compound; symmetry; system; method; volume per atom [A^3/atom]; lab value
RhSb2; P21/c; -; DFT-r2SCAN; 22.2; volume 21.58 Å³/atom (diffraction)
Er1 Zn12; #139; -; OFR2; 14.6; volume 15.65 Å³/atom (diffraction)
Al1 Cu1 Hg2 Te4; #121; -; r2SCAN+rVV10; 30.7; -
Ag2 Cd1 S2 Si1 Te2; #5; -; DFT-r2SCAN; 26.4; -
Mg2 Os1 Sc3; #164; -; DFT-r2SCAN; 19.8; -
F9 Ga1 Ti2; #164; -; DFT-r2SCAN; 14.5; -
Cu2 Ge1 S1 Te2; #44; -; DFT-r2SCAN; 23.8; -
Ta2CoSi2; C2/m; -; DFT-r2SCAN; 13.9; -
6R-calcium disilicide; #166; -; DFT-r2SCAN; 21.9; CaSi2 (P-3m1): volume 22.25 Å³/atom (diffraction)
MgB7; Imma; -; DFT-PBEsol; 7.8; volume 7.95 Å³/atom (293 K, diffraction)
Li5 Nb6 Ni1 O18; #1; -; DFT-r2SCAN; 10.6; -
Ho5Tl3; P63/mcm; -; DFT-r2SCAN; 28.4; -
K16 Na16 O48 Te15 Th1; #143; no spin; DFT-r2SCAN; 18.0; -
Cd31Be8TaTe40; P1; -; r2SCAN+rVV10; 31.6; -
Cr7 Mg16 N24 Sb1; #6; -; DFT-r2SCAN; 12.0; -
Mg1 Na1 O6 W1 Y1; #4; -; DFT-r2SCAN; 11.4; -
B36 Pt1 Sc8 Ti9; #166; -; DFT-r2SCAN; 9.2; -
Br6 O4 Sm3 Ta1; #176; -; r2SCAN+rVV10; 21.4; -
Ba2 O6 Pr1 Sb1; #148; -; DFT-r2SCAN; 16.0; -
As2 Ho1 Rh3; #12; -; DFT-r2SCAN; 16.6; -
Bi1 C1 Hf2; #194; -; DFT-r2SCAN; 18.1; -
Ag2 S4 Ti1 Tl2; #132; -; r2SCAN+rVV10; 24.7; -
La1 O9 Sb3; #63; -; r2SCAN+rVV10; 13.2; La1 O9 Sb3 (P21/m): volume 13.25 Å³/atom (293 K, diffraction)
Ir4 La1 Lu1; #216; -; DFT-r2SCAN; 18.2; -
Be8 Mg7 Mo1 P32 Si16; #82; -; DFT-r2SCAN; 18.7; -
Hf1 P1 Ti1; #62; -; DFT-r2SCAN; 16.1; -
CsK(ClO4)2; R-3m; -; DFT-r2SCAN; 17.1; -
Bi2 I1 La1 O4; #123; -; DFT-r2SCAN; 19.7; volume 19.32 Å³/atom (diffraction)
As2 Rb2 Si1; #72; -; DFT-HSE06; 32.7; -
K1 S2 Y1; #166; -; r2SCAN+rVV10; 25.5; volume 25.54 Å³/atom (293 K, diffraction)
CoAl5; I4/mcm; -; DFT-r2SCAN; 15.3; -
As2 In1 O8 Y1; #119; -; DFT-r2SCAN; 12.6; -